First-principles data

Calculations on V2In2O7 (C2/m, #12) with r2SCANh yield a band gap by r2SCANh of 1.46 eV and an excess of the least direct gap over the band gap by r2SCANh of 0.19 eV.
Calculations on V3Ca2O8 (C2/m, #12) with r2SCANh yield a band gap by r2SCANh of 1.70 eV and an excess of the least direct gap over the band gap by r2SCANh of 0.24 eV.
Calculations on BaNi2As2O8 (R-3, #148) with r2SCANh yield a band gap by r2SCANh of 4.43 eV and an excess of the least direct gap over the band gap by r2SCANh of 0.00 eV.
With r2SCANh, we obtain for AlMnLiF6 (P-31c, #163) a band gap by r2SCANh of 6.16 eV and an excess of the least direct gap over the band gap by r2SCANh of 0.00 eV.
Calculations on CuV2O6 (P-1) with r2SCANh yield a band gap by r2SCANh of 2.80 eV and an excess of the least direct gap over the band gap by r2SCANh of 0.11 eV.
Calculations on R-phase bismuth ferrite with r2SCANh yield a band gap by r2SCANh of 3.08 eV and an excess of the least direct gap over the band gap by r2SCANh of 0.12 eV.
Experimentally, Sr2NiMoO6 (I4/m) has a band gap of 2.1 eV (nanostructure, optical absorption). With r2SCANh, we obtain for tetragonal strontium nickel molybdate a band gap by r2SCANh of 3.07 eV and an excess of the least direct gap over the band gap by r2SCANh of 0.00 eV.
With r2SCANh, we obtain for Cu5Na2Si4O14 (P-1, #2) a band gap by r2SCANh of 3.18 eV and an excess of the least direct gap over the band gap by r2SCANh of 0.03 eV.
With r2SCANh, we obtain for Ba2CoSi2O7 (C2/c) a band gap by r2SCANh of 4.03 eV and an excess of the least direct gap over the band gap by r2SCANh of 0.00 eV.
Measurements on V2O3 (C2/c) find a band gap of 0.75 eV (monoclinic, antiferromagnetic insulator, single crystal, optical conductivity). Calculations on monoclinic vanadium(III) oxide with r2SCANh yield a band gap by r2SCANh of 1.43 eV and an excess of the least direct gap over the band gap by r2SCANh of 0.10 eV.